Formula & Space group & experiment & Theory & Elastic constant C$_{33}$ [GPa] & Elastic constant C$_{44}$ [GPa] & Elastic constant C$_{66}$ [GPa] \\
\hline
Cr$_{3}$C$_{2}$ & Pnma & - & SCAN & 421 & 212 & 227 \\
zinc-blende AlAs & F-43m & C44 59.5 GPa (zinc blende, 300 K) & AM05 & 107 & 52.2 & 52.2 \\
Gd3Ga5O12 & Ia-3d & C44 90.4 GPa (garnet, single crystal, 293 K) & AM05 & 263 & 83.8 & 83.8 \\
BeTe & F-43m & - & PBE+D3 & 103 & 53.5 & 53.5 \\
zinc-blende CdSe & F-43m & - & LAK & 61.2 & 20.9 & 20.9 \\
RbTiO(PO4) & Pna21 & - & HSEsol & 181 & 60.4 & 49.8 \\
Na3Li(SO4)2·6H2O & R3c & - & vdW-DF2 & 57.4 & 14.1 & 16.6 \\
tiemannite (HgSe) & - & C44 22.01 GPa (300 K, 10 MHz ultrasonic pulse-echo) & RPBE & 45.9 & 20.6 & 20.6 \\